Calculated properties

## tetragonal Sr3Ti2O5F4 (space group I4/mmm)
HSE06 hybrid DFT results
calculated minimum direct band gap: 3.79 eV
calculated energy gap including spin-orbit interaction: 3.09 eV
measured: band gap 3.51 eV (powder, 295 K, diffuse reflectance)

## V3SeBr7 (space group Cm)
HSE06 hybrid DFT results
calculated minimum direct band gap: 2.07 eV

## rhombohedral tricalcium uranate (space group R-3)
HSE06 hybrid DFT results
calculated minimum direct band gap: 4.16 eV
calculated energy gap including spin-orbit interaction: 3.80 eV
calculated SOC-corrected minimum direct gap: 3.80 eV

## monoclinic TlNpWO6 (space group C2/m)
r2SCAN meta-GGA results
calculated minimum direct band gap: 0.26 eV
calculated energy gap including spin-orbit interaction: 0.14 eV

## monoclinic MoSCl3 (space group C2/c)
HSE06 hybrid DFT results
calculated minimum direct band gap: 2.85 eV

## tetragonal Sr4MnF10 (space group I4/m)
HSE06 hybrid DFT results
calculated minimum direct band gap: 6.72 eV

## monoclinic YAgGe2S6 (space group C2/c)
HSE06 hybrid DFT results
calculated minimum direct band gap: 2.60 eV
calculated energy gap including spin-orbit interaction: 2.50 eV

## In2Te2S (space group I41md)
HSE06 hybrid DFT results
calculated minimum direct band gap: 1.91 eV
calculated energy gap including spin-orbit interaction: 1.79 eV
calculated SOC-corrected minimum direct gap: 1.79 eV

## monoclinic NdCl3·6H2O (space group P2/c)
HSE06 hybrid DFT results
remark: 4f levels left out
calculated minimum direct band gap: 7.04 eV

## TlNpO3 (space group P4/mbm)
r2SCAN meta-GGA results
calculated minimum direct band gap: 0.85 eV
calculated energy gap including spin-orbit interaction: 0.47 eV

## Pb2SICl (space group P3m1)
HSE06 hybrid DFT results
calculated minimum direct band gap: 2.71 eV
calculated energy gap including spin-orbit interaction: 1.71 eV
calculated SOC-corrected minimum direct gap: 2.01 eV

## monoclinic ZrH2Cl6 (space group C2/c)
HSE06 hybrid DFT results
calculated minimum direct band gap: 4.81 eV
calculated energy gap including spin-orbit interaction: 4.68 eV

## trigonal PbHgTeO6 (space group P-31c)
r2SCAN meta-GGA results
calculated minimum direct band gap: 0.35 eV
calculated energy gap including spin-orbit interaction: 0.24 eV

## GdFe3(BO3)4 (space group P3121)
HSE06 hybrid DFT results
calculated minimum direct band gap: 3.76 eV

## orthorhombic Na2ZnS2 (space group Ibam)
HSE06 hybrid DFT results
calculated minimum direct band gap: 3.57 eV
calculated energy gap including spin-orbit interaction: 3.56 eV

## monoclinic BaDyFe4O7 (space group P21)
HSE06 hybrid DFT results
remark: 4f levels left out
calculated minimum direct band gap: 2.34 eV

## rhombohedral RbCuIn2Br8 (space group R-3)
HSE06 hybrid DFT results
calculated minimum direct band gap: 2.58 eV
calculated energy gap including spin-orbit interaction: 2.54 eV

## BaRu2O6 (space group P-31m)
GW (G0W0 from r2SCAN) results
calculated minimum direct band gap: 1.38 eV
quasiparticle residue at the top of the valence band: 0.68
quasiparticle renormalization factor Z at the CBM: 0.67

## triclinic C15H16N2O5S (space group P-1)
HSE06 hybrid DFT results
calculated minimum direct band gap: 4.34 eV
calculated energy gap including spin-orbit interaction: 4.33 eV

## monoclinic GaAl2Te3 (space group C2/m)
HSE06 hybrid DFT results
calculated minimum direct band gap: 2.08 eV
calculated energy gap including spin-orbit interaction: 1.93 eV
calculated SOC-corrected minimum direct gap: 2.02 eV

## rhombohedral indium monosulfide (space group R-3m)
HSE06 hybrid DFT results
calculated minimum direct band gap: 1.60 eV
calculated energy gap including spin-orbit interaction: 1.60 eV
measured: InS (orthorhombic, Pnnm): smallest direct gap 2.58 eV (single crystal, 10 K, optical absorption), band gap 2.11 eV (single crystal, 10 K, optical absorption)

## C11H8O3 (space group P-1)
HSE06 hybrid DFT results
calculated minimum direct band gap: 3.80 eV
calculated energy gap including spin-orbit interaction: 3.75 eV

## Cs2RbMgH5 (space group Immm)
r2SCAN meta-GGA results
calculated minimum direct band gap: 2.84 eV

## Tl5Br4Cl (space group Immm)
HSE06 hybrid DFT results
calculated minimum direct band gap: 2.75 eV
calculated energy gap including spin-orbit interaction: 2.51 eV
calculated SOC-corrected minimum direct gap: 2.51 eV

## triclinic LiPTeO5 (space group P-1)
HSE06 hybrid DFT results
calculated minimum direct band gap: 5.22 eV
calculated energy gap including spin-orbit interaction: 5.10 eV
calculated SOC-corrected minimum direct gap: 5.16 eV

## trigonal Ba3U2SnS9 (space group P-3m1)
HSE06 hybrid DFT results
calculated minimum direct band gap: 1.24 eV

## monoclinic NbBr3Cl (space group C2/m)
HSE06 hybrid DFT results
calculated minimum direct band gap: 1.82 eV
calculated energy gap including spin-orbit interaction: 1.77 eV

## rhombohedral MnZr4(PO4)6 (space group R-3)
HSE06 hybrid DFT results
calculated minimum direct band gap: 5.81 eV

## C4H10N12O2 (space group Cc)
HSE06 hybrid DFT results
calculated minimum direct band gap: 4.09 eV
calculated energy gap including spin-orbit interaction: 3.95 eV

## triclinic C20H11ClN2O2 (space group P-1)
HSE06 hybrid DFT results
calculated minimum direct band gap: 3.51 eV
calculated energy gap including spin-orbit interaction: 3.51 eV

## NaLi2CeBi2 (space group P-3m1)
HSE06 hybrid DFT results
calculated minimum direct band gap: 0.72 eV

## CH3I (space group Pnma)
HSE06 hybrid DFT results
calculated minimum direct band gap: 4.52 eV
calculated energy gap including spin-orbit interaction: 4.32 eV
calculated SOC-corrected minimum direct gap: 4.35 eV